Calculated properties

We ran DFT-PBEsol on RbICl2 (R-3m) and found that its lowest optical phonon at the zone centre (negative if imaginary) is 27.19 cm⁻¹, its mean electronic relative permittivity is 3.481, its long-wavelength refractive index (mean over directions) is 1.866 and its birefringence (extraordinary less ordinary index) is 0.496. We ran rVV10 on In2SeS (No. 10) and found that its volume is 29 Å³ per atom. When RbCaSbI6 (No. 149) (+1.5% biaxial strain in (0001), no Poisson relaxation) is calculated with DFT-PBEsol (remark: without LO-TO splitting), the highest zone-center phonon is 182 cm⁻¹. We ran DFT-r2SCAN on In4As3Sb (No. 115) and found that its formation energy is -0.3 eV per atom. We ran MACE-MPA-0 (machine-learned potential) on VMo intermetallic (No. 129) and found that its volume is 15 Å³ per atom. We ran DFT-HSE06 on YAl2 (P6/mmm) and found that its volume is 21 Å³ per atom. When ZrO2 (zirconia) (No. 12) is calculated with HSEsol, the calculated smallest direct gap is 6.042 eV. In the lab, ZrO2 (monoclinic, P21/c) shows a smallest direct gap of 5.3 eV (electron energy loss spectroscopy). We ran DFT-PBEsol on YLuO2H2 (No. 115) and found that its static dielectric constant is 16. We ran DFT-PBEsol on YAgPb2S4 (yttrium silver lead sulfide) (No. 10) and found that its volume is 23 Å³ per atom. When InGaAlN3 (indium gallium aluminum nitride) (No. 156) is calculated with PET-OMat-S (machine-learned potential), the elastic constant C44 is 72.23 GPa, the Poisson's ratio (Hill average) is 0.263, the Vickers hardness (empirical estimate) is 12.98 GPa, the longitudinal speed of sound in a polycrystal is 6.971 km/s, the transverse speed of sound in a polycrystal is 3.954 km/s and the elastic Debye temperature is 560.1 K. We ran PBE0 on AuAlS2 (gold aluminum sulfide) (No. 194) and found that its calculated band gap is 3.2 eV. We ran BEEF-vdW on TiPdAuIn (F-43m) (on the lattice of TiPdCuIn) and found that its density of states within about 0.2 eV of the Fermi level is 0.581 states/eV per atom and its mean Fermi velocity is 4.084 10⁵ m/s.